First-principles data

Stillinger-Weber (force field) run on Cd2SeTe in P-4m2 finished: volume = 30.7 Å³/atom
HSE run on ZrSi5N8 in Pm finished: calculated VBM–CBM gap = 3.86 eV
GGA-PBEsol run on SiSn in Iba2 finished: density of states N(E) averaged over approximately E_F ± 0.2 eV = 0.228 states/eV per atom
PET-OMat-S (machine-learned potential) run on alpha-Sn, ε_biax = +0.75% in the (001) plane finished: strain energy = 0.449 meV/atom, mean biaxial stress (tension positive) = 0.280 GPa
PBE+D3(BJ) run on CdI2-type HfSe2 finished: density ρ = 7.691 g/cm³, mean NN distance = 2.666 Å, unit-cell parameter a = 3.714 Å, unit cell dimension c = 6.082 Å, mean distance d_avg of the 6 nearest atoms from the Hf site = 2.666 Å; vs experiment: density = 7.46 g/cm³, a = 3.748, c = 6.159 Å (octahedral coordination)
LDA run on Sn2PtS5Se in P3m1, -0.5% axial strain in the [0001] direction (remark: doubtful: it includes the strain energy of another functional's geometry) finished: strain energy = -0.584 meV/atom
GW (G0W0@PBE) run on WMoS2Se2 in P-6m2, ε_biax = -1.2% in the (0001) plane finished: calculated minimum direct energy gap = 1.652 eV; vs experiment: WMoS2Se2 (alloy, P63/mmc): optical gap = 1.74 eV (nanostructure, UV-Vis absorbance)
HSE06@PBE run on La2NBr3 in Ibam, at 3 GPa finished: calculated minimum direct energy gap = 4.282 eV
PW91 run on Al2PSb in R3m finished: calculated minimum direct energy gap = 0.420 eV
GGA-PBE run on SrBaHf2O6 in P4/mmm (remark: doubtful: it includes the strain energy of another functional's geometry) finished: enthalpy of formation = -3.31 eV per atom
r²SCAN run on HfTaSSe3, sheet, +1.6% biaxial strain in its plane finished: workfunction = 5.03 eV
rev-vdW-DF2 run on VZrSSe3 in P3m1 finished: density ρ = 5.258 g/cm³, mean NN distance = 2.557 Å, unit-cell parameter a = 3.558 Å, unit cell dimension c = 11.84 Å, mean distance d_avg of the 6 nearest atoms from the Zr site = 2.662 Å
r²SCAN run on Ge2SbBiS5 in P3m1 finished: calculated minimum direct energy gap = 0.655 eV
GGA-PBEsol run on MgPb2Se2Te in Imm2, ε_biax = -0.75% in the (010) plane finished: volume = 27.3 Å³/atom
GGA-PBEsol run on CsPbCl2Br in P4/mmm finished: average electron effective mass = 0.20 m_0
GGA-PBE run on V2MoReS8, 2D sheet, +4.5% in-plane uniaxial strain perpendicular to the shortest lattice vector finished: resulting in-plane strain in the transverse direction = -0.913 %
GGA-PBE run on 4H-ZnS, ε_biax = -4.5% in the (0001) plane finished: lowest zone-centre optic mode frequency (negative when imaginary) = 51.47 cm-1, average electronic part of the relative permittivity = 5.954, isotropically averaged refractive index n(λ → ∞) = 2.440; vs experiment: unstrained ZnS (phase not stated): refractive index = 2.356 (Ag-activated); unstrained ZnS (zincblende, F-43m): electronic permittivity = 5.35
LAK run on AsAl2BN4 in Pm finished: average electron effective mass = 0.91 m_0
EAM (force field) run on AgAl3 in Cmmm finished: volume = 16.7 Å³/atom
GFN1-xTB (tight binding) run on Ge3Si7 in R3m (remark: doubtful: the gap is so narrow that the bands may be inverted) finished: average electron effective mass = 0.31 m_0
r²SCAN run on CoNiSi in F-43m finished: total DOS at the Fermi energy = 1.420 states/eV per atom, mean Fermi velocity ⟨v_F⟩ = 2.348 10⁵ m/s, degree of spin polarisation around E_F = -69.51 %, maximum site-projected spin moment = 1.657 μB
PBE+D3(BJ) run on HfSeS in P-3m1, ε_biax = -4.5% in the (0001) plane finished: unit-cell parameter a = 3.492 Å, unit cell dimension c = 24.07 Å, density ρ = 7.567 g/cm³, mean NN distance = 2.570 Å, smallest first-neighbour distance of sulfur = 2.513 Å, distance from S to its farthest first-shell neighbor = 2.516 Å
GGA-PBEsol run on MoFeCuIn in P4mm finished: enthalpy of formation = 0.35 eV per atom
GGA-PBEsol run on AuIn5S8 in F-43m, in the AgIn5S8 lattice (remark: doubtful) finished: density of states N(E) averaged over approximately E_F ± 0.4 eV = 0.054 states/eV per atom